RhAsSe in Pna21, neutral As vacancy by r2SCAN+rVV10 -> total magnetic moment difference (cell with one vacancy minus perfect cell) 1 Bohr magnetons
AlNbPt(211) surface in Imma, orthorhombic by r²SCAN -> work function φ 4.6 eV
GaIr9Si3Zn5 in Amm2, orthorhombic, hydrogen interstitial (H_i) by r²SCAN -> E_bind (single H interstitial) -0.81 eV, volume change on inserting one H atom 5.2 Å3, Δμ_tot of the cell upon incorporation of a single H atom 0.00 Bohr magnetons
SiTe2 in P21/c by r2SCAN+rVV10 -> density 4.37 g/cm3, energy above the convex hull of competing phases 14 meV per atom, cohesive energy 3.34 eV per atom [experiment: SiTe2 (phase not stated): density = 4.39 g/cm³]
Al2Ge2S3Sr4 in P-3m1, trigonal by r2SCAN+rVV10 -> density 3.87 g/cm3, energy above the convex hull of competing phases 3 meV per atom, cohesive energy 4.54 eV per atom
C2Co6InSn in Fm-3m, cubic by r²SCAN -> magnetization M 0.6 μB per atom
In4Se3S3 in I41md by r2SCAN+rVV10 -> G-modulus 21 GPa, Young's modulus E 55 GPa
Mn5O13Sr5 in P4/m, tetragonal by r2SCAN+U -> G-modulus 87 GPa, Young's modulus E 214 GPa
Lu2O10Rb2Ti3 in P2_1/c, monoclinic by r²SCAN -> mean surface energy of the equilibrium morphology 0.28 J m⁻², surface area fraction of the dominant form on the equilibrium crystal shape 80 %, equilibrium crystal shape (ECS) flatness 6.98, elongation of the equilibrium morphology 1.1, E_f of a 5 nm nanoparticle -3.208 eV per atom
ScHf6N8 in Fm-3m, (100) surface by r²SCAN -> adsorption energy of intact H2 (r²SCAN) -0.19 eV
C5Hf3Ta2 in Immm, orthorhombic by r²SCAN -> B0 284 GPa
PaTa8V7O40 in Cm by r2SCANh -> calculated band gap 3.5 eV
D019 Fe3Ge by r²SCAN -> magnetization M 1.9 μB per atom [experiment: net moment = 1.64 μB/atom (give or take 0.09, at 5 K, by vibrating-sample magnetometry, on a polycrystal)]
InI in Pnma by HSE06+D3 -> formation enthalpy -0.5 eV per atom [experiment: InI (Cmcm): formation enthalpy = -27.8 kcal/mol, or -0.603 eV/atom (298 K)]
BiO5PbV in P-1, triclinic by r²SCAN -> B0 48 GPa
La2CuPd5S8 in Pmmm by GGA-PBEsol -> average volume per atom 19 Å³/atom
AuRh2Zn2 in Pmma, orthorhombic by r²SCAN -> magnetization M 0.0 μB per atom
N10Ti5Zr4 in P-1, triclinic by r²SCAN -> density 5.89 g/cm3, energy above the convex hull of competing phases 33 meV per atom, cohesive energy 6.81 eV per atom, DOS(EF) 0.27 per eV per atom
InSe2Y in R-3m, rhombohedral by HSE -> calculated band gap 1.2 eV
CsN5Zr4 in Cmmm, orthorhombic by r2SCAN+rVV10 -> formation enthalpy -1.5 eV per atom
As2OY3(001) surface in P4/nmm, tetragonal by r²SCAN -> surface energy 0.9 J m⁻²
HfO3Tl2 in P2_1, monoclinic by r2SCAN+rVV10 -> magnetization M 0.0 μB per atom
AsPtSb in Pca2_1, orthorhombic by r2SCAN+rVV10 -> G-modulus 84 GPa, Young's modulus E 210 GPa
Pd6SiYb2 in R-3m, rhombohedral by DFT-LDA -> density 11.37 g/cm3, energy above the convex hull of competing phases -6 meV per atom, DOS(EF) 1.39 per eV per atom